Calculated properties

Formula & Space group & System & Theory & Remark & Highest optical phonon frequency at Γ [cm-1] & measured \\
\hline
CaZnO2 & P4/mmm & - & PBEsol & without LO-TO splitting & 559 & - \\
In2ScYN4 & I4/mmm & under an applied pressure of 16 GPa & PET-OMat-S+D3(BJ) (machine-learned potential) & without LO-TO splitting & 564 & - \\
CuMoFr2I6 & Fm-3m & - & r2SCAN & not the ground state; without LO-TO splitting & 161 & - \\
ferroelectric NbLiO3 & - & (11-20) biaxial strain, ε = -1% & HSE06 & without LO-TO splitting & 920 & unstrained NbLiO3 (R-3): highest zone-centre phonon = 738 cm⁻¹ (powder, Raman scattering) \\